DFT results

According to Tersoff (force field), B3 ZnO has a V/N of 11.8 Å3/atom. Experimentally, ZnO (P63mc) has a volume of 11.90 Å³/atom (293 K, diffraction).
According to GGA-PBEsol, orthorhombic SnZrO4 (No. 65) has a V/N of 12.5 Å3/atom.
According to DFT-LDA, Janus SnSSe (P3m1) has a V/N of 23.0 Å3/atom.
According to r²SCAN+D3(BJ), monoclinic MoW2S5Se (No. 8) has a V/N of 18.4 Å3/atom.
According to DFT-LDA, cubic Zn4SO3 (No. 215) has a V/N of 13.0 Å3/atom.
According to GGA-PBE, orthorhombic ZnCd3Se4 (No. 25) has a V/N of 28.1 Å3/atom.
According to r2SCAN meta-GGA, monoclinic NiCo3Hf6Si6 (No. 8) has a V/N of 15.0 Å3/atom.
According to GGA-PBE, cubic SnSi7 (No. 215) has a V/N of 22.1 Å3/atom.
At the PET-OMat-S (machine-learned potential) level, orthorhombic Ta2AsP (No. 44) shows a V/N of 16.7 Å3/atom.
At the GGA-PBE level, orthorhombic Al3Ga2P2As3 (No. 44) shows a V/N of 22.5 Å3/atom.
At the GGA-PBEsol level, monoclinic NbLiO3 (No. 15) shows a V/N of 11.9 Å3/atom. As measured, NbLiO3 (R3c) has a volume of 10.61 Å³/atom (293 K, diffraction).
According to GGA-PBEsol, orthorhombic Bi4O4TeSe (No. 65) has a V/N of 19.1 Å3/atom.
At the GGA-PBEsol level, Li3Cl2Br (I4/mmm) shows a V/N of 17.6 Å3/atom.
At the DFT-LDA level, orthorhombic GaIn4PAs4 (No. 44) shows a V/N of 26.2 Å3/atom.
At the SevenNet-0 (machine-learned potential) level, orthorhombic Ni2GeSi (No. 26) shows a V/N of 12.9 Å3/atom.
According to DFT-LDA, beta-Ga2O3 has a V/N of 10.2 Å3/atom. Experimentally, Ga2O3 (C2/m) has a volume of 10.44 Å³/atom (273 K, diffraction).